Simulation summary

B6N5P (space group Cm), +2% biaxial strain in the (010) plane | r2SCAN meta-GGA | lattice parameter along the a axis 10.19 Å | b lattice parameter 2.644 Å | c lattice constant 6.549 Å | volumetric mass density 3.251 g/cm^3 | average nearest-neighbor distance ⟨d_NN⟩ 1.617 Å | min. P–1NN distance 1.803 Å
ZnS (space group P6_3mc), (0001)-plane biaxial strain: -1.6% | r2SCAN meta-GGA | lattice parameter along the a axis 3.749 Å | c lattice constant 50.26 Å | volumetric mass density 4.232 g/cm^3 | average nearest-neighbor distance ⟨d_NN⟩ 2.313 Å | min. Zn–1NN distance 2.313 Å | longest center-to-vertex distance in the Zn coordination polyhedron 2.327 Å; vs experiment: unstrained ZnS (16-layer polytype, P63mc): a = 3.82, c = 50.08 Å (diffraction); unstrained ZnS (phase not stated): density = 4.079 g/cm³ (300 K)
Sc5InN6 (space group C2/m) | DFT (PBEsol) | lattice parameter along the a axis 10.52 Å | b lattice parameter 3.187 Å | c lattice constant 9.003 Å | volumetric mass density 5.156 g/cm^3 | average nearest-neighbor distance ⟨d_NN⟩ 2.214 Å | lattice parameter β (conventional cell) 115.3 degrees
VTi2ZrN4 (space group P2/m), (010)-plane biaxial strain: +2% | DFT (PBEsol) | lattice parameter along the a axis 5.314 Å | b lattice parameter 2.992 Å | c lattice constant 5.369 Å | volumetric mass density 6.068 g/cm^3 | average nearest-neighbor distance ⟨d_NN⟩ 2.128 Å | min. Ti–1NN distance 2.089 Å
Bi3SbTe6 (space group Pm), +1.2% uniaxial strain along [100] | r2SCAN+D3(BJ) | lattice parameter along the a axis 7.656 Å | b lattice parameter 4.351 Å | c lattice constant 10.72 Å | volumetric mass density 7.265 g/cm^3 | average nearest-neighbor distance ⟨d_NN⟩ 3.063 Å | min. Sb–1NN distance 2.965 Å
orthorhombic TlI | r2SCAN+rVV10 | lattice parameter along the a axis 4.601 Å | b lattice parameter 12.87 Å | c lattice constant 5.203 Å | volumetric mass density 7.141 g/cm^3 | average nearest-neighbor distance ⟨d_NN⟩ 3.329 Å | shortest interatomic distance involving Tl 3.329 Å; vs experiment: a = 4.582, b = 12.92, c = 5.251 Å (diffraction, on the paper's own axes), density = 7.09 g/cm³ (yellow)
LiMg2Sn (space group Cm) | DFT-LDA | lattice parameter along the a axis 10.88 Å | b lattice parameter 3.328 Å | c lattice constant 5.139 Å | volumetric mass density 3.510 g/cm^3 | average nearest-neighbor distance ⟨d_NN⟩ 2.965 Å | lattice parameter β (conventional cell) 117.5 degrees
TbNi2O4 (space group Cmcm) | PBE+U | lattice parameter along the a axis 3.140 Å | b lattice parameter 9.802 Å | c lattice constant 9.749 Å
TiCoGa5 (space group P4/mmm), at 3 GPa | DFT (PBE) | lattice parameter along the a axis 4.049 Å | c lattice constant 6.471 Å | volumetric mass density 7.128 g/cm^3 | average nearest-neighbor distance ⟨d_NN⟩ 2.522 Å | min. Ga–1NN distance 2.416 Å | longest center-to-vertex distance in the Ga coordination polyhedron 2.863 Å
α-AlPO4, uniaxial [11-20] strain of +3% | DFT (PBEsol) | lattice parameter along the a axis 5.009 Å | c lattice constant 10.99 Å | volumetric mass density 2.503 g/cm^3 | average nearest-neighbor distance ⟨d_NN⟩ 1.570 Å | min. O–1NN distance 1.533 Å | longest center-to-vertex distance in the O coordination polyhedron 1.536 Å; vs experiment: unstrained AlPO4 (C8, quartz type, P3121): a = 4.92, c = 10.91 Å (form stable below 800 C); unstrained AlPO4 (berlinite, P3121): density = 2.618 g/cm³ (calculated from X-ray cell)
C15 CaAl2 (space group Fd-3m) | DFT (PBEsol) | lattice parameter along the a axis 7.949 Å | volumetric mass density 2.487 g/cm^3 | average nearest-neighbor distance ⟨d_NN⟩ 2.972 Å; vs experiment: a = 8.04 Å (C15 (Cu2Mg type), diffraction), density = 2.405 g/cm³ (X-ray density)
L12 MnNi3 (space group Pm-3m), uniaxial [111] strain of -1% | DFT (PBE) | lattice parameter along the a axis 3.559 Å | volumetric mass density 8.512 g/cm^3 | average nearest-neighbor distance ⟨d_NN⟩ 2.506 Å | min. Mn–1NN distance 2.506 Å | longest center-to-vertex distance in the Mn coordination polyhedron 2.527 Å | average lateral strain 0.205 %; vs experiment: unstrained MnNi3 (Pm-3m): a = 3.59 Å (295 K)
Ruddlesden–Popper Gd2Ti2O5S2 | PBE+U | lattice parameter along the a axis 3.824 Å | c lattice constant 23.17 Å; vs experiment: a = 3.802, c = 22.908 Å (powder X-ray diffraction refinement)
YNiGa4 (space group Cmcm) | DFT (PBE) | lattice parameter along the a axis 4.109 Å | b lattice parameter 15.32 Å | c lattice constant 6.592 Å
CaFCl (space group P4/nmm) | DFT-LDA | lattice parameter along the a axis 3.780 Å | c lattice constant 6.631 Å | volumetric mass density 3.313 g/cm^3 | average nearest-neighbor distance ⟨d_NN⟩ 2.490 Å | min. F–1NN distance 2.296 Å | longest center-to-vertex distance in the F coordination polyhedron 2.296 Å; vs experiment: a = 3.894, c = 6.818 Å
ordered In0.5Ga0.5Sb (space group P3m1) | DFT (PBEsol) | lattice parameter along the a axis 4.453 Å | c lattice constant 7.350 Å | volumetric mass density 5.631 g/cm^3 | average nearest-neighbor distance ⟨d_NN⟩ 2.697 Å | shortest interatomic distance involving Ga 2.657 Å